Calculated properties

Crystal; Symmetry; Case; Functional; Remark; Result; expt.
tetragonal HfZr2Ti2N5(110) slab; I4/mmm; 8.9 Å thick film; PBE; -; surface energy per unit area 1.30 J m-2; -
rhombohedral GeBi2Te4; R-3m; -; r2SCAN; -; theoretical band gap 0.81 eV; band gap 0.18 eV
rhombohedral ordered Cd0.2Zn0.8Se(11-20) slab; R3m; 8.2 Å thick film; PET-OMat-S (machine-learned potential); -; surface energy per unit area 0.26 J m-2; -
In2PSb; R3m; (11-20) surface, 4.4 Å film; PBEsol; -; "nearest-neighbor distance averaged over all atoms 2.570 Å; height difference between the highest and lowest nuclei in the film 3.163 Å; separation of the closest pair of atoms 2.491 Å"; -
famatinite-type Cu3SbSe4; -; Cd dopant on a Cu site (Cd_Cu) (site 1 of 2), doped with 8.33% cadmium; PBE; doubtful: the average over energy may be far from the value at the Fermi level itself, and can even change the other way; DOS within ~0.4 eV of EF 0.431 states/eV per atom; -
ordered NbAs1.5P0.5; -; (010)-oriented film, with a thickness of about 8 Å, orientation given in the ordered crystal's own axes; rev-vdW-DF2; -; theoretical band gap 0.00 eV; -
trigonal ordered SnS1.5Te0.5; P3m1; -; r2SCAN+rVV10; -; DOS within ~0.4 eV of EF 0.226 states/eV per atom; -
NiAs-type chromium antimonide(10-10) slab; P6_3/mmc; 10.1 Å thick film; LDA; -; "spin polarisation near the Fermi level 32.71 %; maximum atom-resolved spin moment 2.648 Bohr magnetons"; -
FeCo2Ni3; P4mm; -; MACE-MPA-0 (machine-learned potential); -; lowest ω_opt(Γ) (< 0 if imaginary) 101.4 1/cm; -
orthorhombic PdNiSn2(100) slab; Pmn2_1; 3.9 Å thick film; PBE; -; workfunction 4.39 eV; -
rhombohedral LiNbF6 (lithium hexafluoroniobate); R-3; neutral Li vacancy defect (Vac_Li), pure-element reservoirs, 32-atom supercell; PBE; doubtful: it includes the strain energy of another functional's geometry; E_form 7.90 eV; -
rhombohedral MgCd2Zn3O6; R3; -; PBEsol; -; formation energy from the elements -1.48 eV atom⁻¹; -
cubic CoCu3(111) slab; Pm-3m; 6.1 Å thick film; revPBE; doubtful: it includes the strain energy of another functional's geometry; surface energy per unit area 1.65 J m-2; -
MgCd2SeTe2; P3m1; neutral Mg vacancy, 24-atom cell; PBE; -; "avg. 1NN radial relaxation around the defect (+ outward, − inward) -0.024 Å; largest displacement of a host atom 0.299 Å"; -
W2Mo2S7Se; Cm; Sb substituting for W (site 2 of 2), 1 in 4; r2SCAN+D3(BJ)-ATM; doubtful: it includes the strain energy of another functional's geometry; substitutional energy 5.54 eV; -
trigonal ordered MoS1.25Se0.75; P3m1; Bi dopant on a S site (Bi_S) (site 5 of 5), sublattice concentration 1/15; revPBE; doubtful; "total spin moment per cell 0.473 Bohr magnetons; maximum atom-resolved spin moment 0.066 Bohr magnetons"; -
trigonal Al2CS; P3m1; Ga dopant on an Al site (Ga_Al) (4-fold site), sublattice concentration 1/18; SCAN; -; "theoretical largest gap near EF 2.029 eV; theoretical E_LUMO − E_HOMO 2.029 eV"; -
ScNi2; Fd-3m; -; r2SCAN; -; length of lattice vector a 6.855 Å; a = 6.906 Å (diffraction)
monoclinic Sc2InAl3Mg3O12; Cm; -; LDA; doubtful; hole effective mass (harmonic mean over directions) 2.332 mₑ; -
monoclinic NbWMoS6; Cm; -; vdW-DF-C09; doubtful: it includes the strain energy of another functional's geometry; formation energy from the elements -1.18 eV atom⁻¹; -
hexagonal ordered Si0.5Sn0.5; P-6m2; Pb dopant on a Sn site (Pb_Sn), doped with 25% lead; rSCAN; -; theoretical E_LUMO − E_HOMO 0.055 eV; -
Ag; Fm-3m; (111) surface, 4.8 Å film; WC; -; DOS within ~0.2 eV of EF 0.306 states/eV per atom; -
CaO (quicklime); -; (110) facet, 6.8 Å thick film; PBE0@PBE; -; theoretical band gap 4.38 eV; bulk CaO (Fm-3m): band gap 7.0 eV
trigonal ordered Sr0.25Ca0.75Mg2; P3m1; -; PBE+D3(BJ); -; DOS within ~0.4 eV of EF 0.616 states/eV per atom; -
TaNbC2; R-3m; (10-10) surface, 5.4 Å film; PBE; -; workfunction 3.81 eV; -
hexagonal Hf3As2S3(10-10) slab; P-62m; 18.6 Å thick film; PBE; -; workfunction 4.40 eV; -
Hf2ZrGeSi2N8; C2; -; MACE-MPA-0 (machine-learned potential); -; cell volume per atom 12.3 Å^3/atom; -
monoclinic TiMo2SnS8; C2/m; -; PBE; -; formation energy from the elements -0.67 eV atom⁻¹; -
CdZnSSe; P3m1; -; PBE; -; "length of lattice vector a 4.092 Å; c 6.835 Å; crystal density 4.839 g cm⁻³; nearest-neighbor distance averaged over all atoms 2.487 Å; separation of the closest pair of atoms 2.457 Å"; -
GaSb (gallium antimonide); -; (110) facet, 4.4 Å thick film; r2SCAN+D4; -; theoretical band gap 1.16 eV; bulk GaSb (sphalerite, F-43m): band gap 0.7 eV
θ-aluminum oxide(100) slab; C2/m; 5.8 Å thick film; PBE; -; surface energy per unit area 0.56 J m-2; Al2O3 (phase not stated): mean surface energy 0.905 J/m² (face)
TiMoC2; R-3m; -; PBE; -; "length of lattice vector a 3.056 Å; c 15.13 Å"; -